Computed values

Formula; Symmetry; Case; expt.; Theory; Remark; Largest local magnetic moment (spin contribution) [μB]
Cs2MnHF5; I4mm; -; -; hybrid DFT (HSE06); -; 3.047
ordered In0.5Ga0.5S0.5Se0.5; R3m; N replacing S (next to 3 In), substituted fraction x = 1/8; -; r²SCAN+D3(BJ); -; 0.455
MnBi2Te4 (manganese bismuth telluride); -; 2D sheet; -; DFT (PBE); -; 4.550
GdYGe2 (gadolinium yttrium germanide); Amm2; (010) facet, 4.3 Å thick layer; -; DFT (LDA); -; 7.708
2H-BaMnO3; P63/mmc; -; ordered moment = 1.31 μB (for Mn, 1.7 K, neutron powder diffraction); DFT (r2SCAN); -; 2.816
KMgP (potassium magnesium phosphide); Cmme; neutral interstitial H atom, biaxially strained by -4.5% in the (110) plane (ordered-cell indices), supercell of 24 atoms; -; DFT (r2SCAN); -; 0.164
MgP2TiS6; C2; -; -; DFT (r2SCAN); not the ground state; 1.258
GeCrTe3; -; sheet; -; DFT (PBE); -; 2.963
C15 Co2Nb; -; -; -; DFT (PBEsol); doubtful; 0.280
Sr2LaRuO6 (strontium lanthanum ruthenium oxide); R-3; Ca replacing La, substituted fraction x = 1/4; -; r²SCAN+D3(BJ); not the ground state; 1.498
TiVZrHfO8; Cmm2; -; -; rSCAN; -; 1.000
B2 FeCo; Pm-3m; -; ordered moment = 3 μB (CuZn type, for Fe, ordered state); DFT (PBE); -; 2.780
CeAgSb2 (cerium silver antimonide); P4/nmm; -; ordered moment = 0.33 μB (tetragonal ZrCuSi2 type, for Ce, neutron powder diffraction); DFT (r2SCAN); -; 0.783
huebnerite manganese tungsten oxide(001) surface; -; 5.0 Å thick layer; -; DFT (r2SCAN); -; 4.430
ZnCd5SSe5; P3m1; neutral Zn-on-Se antisite defect (site 2 of 5), supercell size: 36 atoms; -; PBE+D3(BJ); -; 0.000
ReAg2Cl6; R-3; -; -; rev-vdW-DF2; -; 2.261
CsRbMnF6 (cesium rubidium manganese fluoride); F-43m; -; -; DFT (PBEsol); -; 2.697
vanadium(III) oxide bromide; Pmmn; -; -; r²SCAN+rVV10; -; 1.515
TiSiC2; R3m; B replacing C (next to 1 Si and 3 Ti), substituted fraction x = 1/14; -; DFT (PBEsol); -; 0.215
Fe2CoNi; P4/mmm; (110) surface, 6.1 Å film; -; DFT (r2SCAN); -; 3.147
HfVO4 (hafnium vanadium oxide); Pmn2_1; -; -; PBE+U; -; 1.076
α-titanium(III) bromide; -; -; -; rev-vdW-DF2; -; 0.855
HfTaTiRuO8; P-1; -; -; hybrid DFT (HSE06); -; 0.856
VOF; Pmmn; -; -; DFT (LDA); -; 2.085
CaFCl; P4/nmm; neutral vacancy on the Cl sublattice, 24-atom supercell at +0.75% (001) epitaxial strain; -; DFT (r2SCAN); -; 0.064
ordered Hf0.5Zr0.5SiO4; I-4m2; neutral vacancy on the Si sublattice (site 2 of 2), supercell size: 36 atoms; -; DFT (PBE); doubtful; 0.776
InTeI; -; Sb substituting for Te in a sheet, 12.5% Sb; -; DFT (PBE); -; 0.191
rhombohedral chromic chloride; -; -; ordered moment = 2.86 μB (single crystal, for Cr, 5.5 K, single-crystal neutron diffraction); r²SCAN+rVV10; -; 2.666
Ca2Mn3O8 (calcium manganese oxide); C2/m; -; ordered moment = 2 μB (for Mn, 4 K, neutron powder diffraction); DFT (r2SCAN); not the ground state; 2.524
TiGd4O4Se4; C2/m; -; -; DFT (PBEsol); doubtful; 6.753
calcite-type vanadium(III) borate; -; -; -; DFT (PBE); doubtful; 1.918
chromic fluoride; R-3c; -; ordered moment = 3 μB (rhombohedral VF3 type, for Cr, neutron diffraction); PBEsol+U; -; 2.896